DFT results

Compound, Symmetry, Case, measured, Method, Remark, Result
CdMgSSe, P3m1, +1.5% biaxial strain in the (11-20) plane, -, PBE, -, hole effective mass m_h* harmonically averaged over directions 0.423 m0; E(ε) − E(0) 2.499 meV/atom; mean in-plane normal stress in the tension-positive convention 1.113 GPa
HfPtS4, P2/m, -, -, PBE+D3(BJ), -, cell length a 5.623 Å; lattice constant b 3.596 Å; length of lattice vector c 5.883 Å; mass per unit volume 7.011 g/cc; average distance from each atom to its closest neighbor 2.446 Å; β (conventional cell) 92.23 degrees
monoclinic GeSiO₄, No. 14, +1% uniaxial strain parallel to [100], -, PET-OMAD-S (machine-learned potential), -, volume per atom 8.7 Å^3/atom
P2S5, Fdd2, -, -, HSE06@PBE, -, calculated band gap 2.47 eV
cubic Al₃InP₄, No. 215, +0.5% isotropic strain within the (001) plane, -, SevenNet-l3i5 (machine-learned potential), without LO-TO splitting, ω_max(Γ) 390 1/cm
tetragonal Ru₂Ni, No. 129, -, -, optB86b-vdW, -, electronic density of states near the Fermi level (within about 0.2 eV) 1.269 states/eV per atom
chalcopyrite CuInTe₂, -, -, -, PBE, -, min. optical phonon freq. at Γ (imag. as negative) 49.67 1/cm
rhombohedral AgScSe₂, No. 166, -, -, MACE-MPA-0 (machine-learned potential), -, formation energy per atom -1.05 eV/atom
trigonal Al₃PAs₂, No. 156, -, -, PET-OMAD-S (machine-learned potential), -, K_0 72 GPa
tetragonal MoFe₂Al, No. 139, -4.5% isotropic strain within the (001) plane, -, r2SCAN, -, maximum local spin moment 2.408 μB; E(ε) − E(0) 39.31 meV/atom; mean in-plane normal stress in the tension-positive convention -7.459 GPa
orthorhombic Ca₂NiF₆, No. 64, -, -, PBE+U, -, cell length a 16.10 Å; lattice constant b 5.440 Å; length of lattice vector c 5.432 Å
Mg3CdO4, Pm-3m, -2% biaxial strain in the (001) plane, -, PBEsol, without LO-TO splitting, ω_max(Γ) 624 1/cm
tetragonal WTeO₆, No. 99, -, -, PBE, doubtful, formation energy per atom -1.39 eV/atom
monoclinic ZrTiNi₂, No. 6, -, -, PET-OMat-S (machine-learned potential), doubtful; without LO-TO splitting, ω_max(Γ) 234 1/cm
SiO2, P6222, +1.5% biaxial strain in the (0001) plane, unstrained SiO2 (P6222): volume = 13.23 Å³/atom (diffraction), BKS (force field), -, volume per atom 13.9 Å^3/atom
monoclinic Mn₃Ag₄ZnO₈, No. 12, -, -, PBE+U, -, formation energy per atom -1.26 eV/atom
tetragonal Mg₂HgZnO₄, No. 99, [110]–[001] shear strain: +3.6%, -, PBE+SOC, doubtful, electronic density of states near the Fermi level (within about 0.2 eV) 0.031 states/eV per atom
rhombohedral AsFeO₃, No. 160, [11̄00]–[0001] shear strain: +6.75%, -, PBE, -, average distance from each atom to its closest neighbor 1.865 Å; shortest O–neighbor distance in the first coordination shell 1.844 Å; longest O–X distance (X = first-shell neighbor) 1.942 Å
rhombohedral InAl₃O₆, No. 148, -, -, MACE-MPA-0 (machine-learned potential), -, G_H 101.8 GPa; VRH-averaged elastic modulus E 262.2 GPa; C11 376.7 GPa; C12 154.3 GPa; C13 110.6 GPa; C33 356.1 GPa
orthorhombic SbB₅P₆, No. 38, -, -, optB88-vdW, doubtful: it includes the strain energy of another functional's geometry, formation energy per atom 0.39 eV/atom
WC-type MoN, -, -, -, SevenNet-0 (machine-learned potential), without LO-TO splitting, ω_max(Γ) 374 1/cm
tetragonal BiNbO₄, No. 115, -, BiNbO4 (P-1): volume = 13.55 Å³/atom (diffraction), PBEsol, -, volume per atom 12.2 Å^3/atom
WO₂, -, nanosheet, -, PET-MAD-S 1.6 (machine-learned potential), -, min. optical phonon freq. at Γ (imag. as negative) 459.7 1/cm
VSnS₂Se₂, -, nanosheet, -, LDA, -, electronic density of states near the Fermi level (within about 0.2 eV) 0.455 states/eV per atom; spin polarisation in the vicinity of the Fermi level -1.31 %